Computed values

Al₈Mo₃ (#12) by DFT-r2SCAN => N(EF) 0.037 per eV per atom
MoCaSr₂O₆ (#225) by DFT-r2SCAN => band gap pressure coefficient 11.5 meV/GPa, calculated hydrostatic deformation potential of the gap (dE_g/dlnV) -1.47 eV, calculated dE_g^dir/d ln V -1.59 eV, bulk modulus 128 GPa
Cu2ZnO4 (Pbcm) by DFT-HSE06 => calculated lowest direct bandgap 1.90 eV, calculated Eg (with SOC) 1.71 eV
ThGe₂ (#65) by DFT-r2SCAN => N(EF) 0.32 per eV per atom
AlKRb₂As₂ (#72) by r2SCAN+rVV10 shifted to the HSE06 gap => calculated absorption onset relative to the band gap 0.47 eV, absorption threshold for vertical transitions at α = 10 μm⁻¹ 2.43 eV, direct absorption coefficient at 589 nm 5.2 per μm, theoretical maximum power conversion efficiency of a 0.5 μm thick solar cell from direct absorption 18.8 %
C6H12N4O6 (P21/c) by r2SCAN+rVV10 => hole mass 16° off the bc-plane normal 10 m₀, hole effective mass along [010] 11 m₀
Zr4NbC4 (I4/m) by DFT-r2SCAN => mean atoms-in-molecules (AIM) charge on Zr 1.81 e, mean atoms-in-molecules (AIM) charge on Nb 1.02 e, mean atoms-in-molecules (AIM) charge on C -2.07 e
MgPt5As (P4/mmm) by DFT-r2SCAN => calculated Eg (with SOC) 0.00 eV
SrGa2Sn4 (Cmmm) by DFT-r2SCAN => plasma frequency ωp 5.16 eV, root mean square (RMS) electron velocity on the Fermi surface 8.41 ×10⁵ m/s, figure of merit ρ0λ 16.7 ×10⁻¹⁶ Ω m², ωp,min 2.40 eV, maximum plasma frequency 6.23 eV, best-axis ρλ 12.0 ×10⁻¹⁶ Ω m²
Ga₂Cr₃NbC₂ (#156) by DFT-r2SCAN => plasma frequency ωp 2.56 eV, root mean square (RMS) electron velocity on the Fermi surface 3.52 ×10⁵ m/s, figure of merit ρ0λ 28.8 ×10⁻¹⁶ Ω m², ωp,min 0.94 eV, maximum plasma frequency 3.06 eV, best-axis ρλ 20.0 ×10⁻¹⁶ Ω m²
Pt₂CaSr₂ (#71) by DFT-r2SCAN => nearest-neighbour Pt–Pt distance 2.73 angstrom, distance between the nearest calcium and platinum atoms 2.95 angstrom, distance between the nearest strontium and platinum atoms 3.19 angstrom
Ag14ZnSi (Amm2) by DFT-r2SCAN => distance between the nearest silver and silicon atoms 2.80 angstrom, distance between the nearest silver and zinc atoms 2.80 angstrom, nearest-neighbour Ag–Ag distance 2.85 angstrom
SnAlAu (#129) by DFT-r2SCAN => shear modulus G 18.7 GPa, Young's modulus E 52.5 GPa, Poisson's ratio 0.40, volumetric mass density 8.84 g cm⁻³, bulk modulus 86.5 GPa, universal anisotropy index A^U 0.65
AgF2 (Pbcn) by r2SCAN+rVV10 => mean-field transition temperature TMF 280 K, Curie–Weiss temperature -179 K, magnon energy bandwidth 224 meV, maximum magnon velocity v_max 68 km s⁻¹
Sr₄N₂Se (#63) by DFT-r2SCAN => band gap pressure coefficient 19.7 meV/GPa, calculated hydrostatic deformation potential of the gap (dE_g/dlnV) -1.06 eV, calculated dE_g^dir/d ln V -1.64 eV, bulk modulus 53.7 GPa
GaAu₄Hf (#65) by DFT-r2SCAN => nearest-neighbour Au–Au distance 2.84 angstrom, distance between the nearest gold and gallium atoms 2.85 angstrom, distance between the nearest hafnium and gold atoms 2.85 angstrom
Cu₄Ca₄Si₃ (#63) by DFT-r2SCAN => mean atoms-in-molecules (AIM) charge on Ca 1.34 e, mean atoms-in-molecules (AIM) charge on Cu -0.54 e, mean atoms-in-molecules (AIM) charge on Si -1.07 e
HfGa₂Br₄Cl₂ (#12) by r2SCAN+rVV10 => EFG Vzz (Ga) -1.80 ×10²¹ V/m², ηQ(Ga) 1, modulus of the gallium nuclear quadrupole coupling e²Qq/h 7.44 MHz, highest Ga NQR frequency 4.29 MHz, EFG Vzz (Hf) -13.1 ×10²¹ V/m², ηQ(Hf) 0.22
NbFeN (#129) by DFT-r2SCAN => mean atoms-in-molecules (AIM) basin volume for Fe 12.0 Å^3, mean atoms-in-molecules (AIM) basin volume for Nb 11.3 Å^3, mean atoms-in-molecules (AIM) basin volume for N 10.0 Å^3
IrZrCaO₆ (#163) by DFT-r2SCAN => electron effective mass for density of states calculations 5.4 m₀, NC (300 K) 3.2e+20 cm⁻³, CB1–CB2 separation within the CBM spin channel 0.00 eV, hole effective mass 5.4 m₀, valence-band density-of-states effective mass 5.2 m₀, hole effective density of states (Nv) at 300 K 2.9e+20 cm⁻³
Ba2LaNbO6 (C2/m) by DFT-r2SCAN => stiffness coefficient c44 34.4 GPa, stiffness coefficient c55 64.0 GPa, stiffness coefficient c66 28.9 GPa, stiffness coefficient c15 8.2 GPa, stiffness coefficient c25 -15.7 GPa, stiffness coefficient c35 -14.9 GPa
AgIn4SnS8 (R3m) by DFT-r2SCAN => mean atoms-in-molecules (AIM) charge on Ag 0.46 e, mean atoms-in-molecules (AIM) charge on In 1.41 e, mean atoms-in-molecules (AIM) charge on Sn 1.43 e, mean atoms-in-molecules (AIM) charge on S -0.94 e
2H-MoTe2 (P63/mmc) by r2SCAN+rVV10 => B0 40 GPa [experiment: bulk modulus = 39.4 GPa (by x-ray diffraction under pressure, on a powder)]
Ga₃AgPd (#12) by DFT-r2SCAN => optical reflectivity R at 450 nm 65 %, optical reflectivity R at 550 nm 66 %, optical reflectivity R at 633 nm 69 %, optical reflectivity R at 650 nm 69 %